We ran GGA-PBEsol on the (111) surface of L12 ScIr3 [Pm-3m] (9.0 Å film) and found that its theoretical bandgap energy is 0.00 eV.
We ran HSE on rhombohedral CdIn4As4S [R3m, #160] and found that its theoretical bandgap energy is 0.25 eV.
When trigonal AlBN2 [P3m1, #156] is calculated with HSE06@PBE, the theoretical bandgap energy is 5.54 eV.
We ran HSE03 on the (100) surface of Mg4CdS5 [I-4m2] (6.0 Å film) and found that its theoretical bandgap energy is 3.42 eV.
We ran HSE06@PBE on the (100) surface of Ba2CdAs2 [Cmc21] (6.8 Å film) and found that its theoretical bandgap energy is 1.26 eV.
We ran DFT-LDA on Al2InGaN3As [Amm2] and found that its theoretical bandgap energy is 0.00 eV.
When orthorhombic ReCoP [Pnma, #62] is calculated with GGA-PBE, the theoretical bandgap energy is 0.00 eV.
Experiment gives bulk Al2O3 (θ, C2/m) a band gap of 7.4 eV. We ran PBE+D3(BJ) on the (100) θ-Al2O3 surface [C2/m, #12] (t_film = 17.4 Å) and found that its theoretical bandgap energy is 4.28 eV.
In the lab, bulk ZrO2 (P21/c) shows a band gap of 5.5 eV. When the (001) surface of monoclinic ZrO2 [P21/c] (7.8 Å film) is calculated with GGA-PBEsol, the theoretical bandgap energy is 3.85 eV.
We ran HSE06@PBE on rhombohedral CdZnS2 [R3m, #160] and found that its theoretical bandgap energy is 2.23 eV.
When an isolated sheet of monoclinic InAl2GaSe6 [Cm, #8] (1-layer) is calculated with DFT-LDA, the theoretical bandgap energy is 0.28 eV.
We ran HSE on a (001)-oriented film of SnO2 (thickness: approx. 8 Å) and found that its theoretical bandgap energy is 1.97 eV.
We ran HSE06+D4 on the (010) orthorhombic Cd2SiO4 surface [Pbam, #55] (t_film = 9.7 Å) and found that its theoretical bandgap energy is 1.96 eV.
Experiment gives bulk TiO2 (rutile, P42/mnm) a band gap of 3.05 eV. We ran HSE on the (100) surface plane of rutile (TiO2) (t_film = 11.5 Å) and found that its theoretical bandgap energy is 3.66 eV.
When Ba2Se3S [P1] is calculated with GGA-PBE, the theoretical bandgap energy is 0.74 eV.
We ran DFT-LDA on orthorhombic Mg6SiSnGe [Imm2, #44] (remark: doubtful: the gap is so narrow that the bands may be crossed or inverted) and found that its theoretical bandgap energy is 0.06 eV.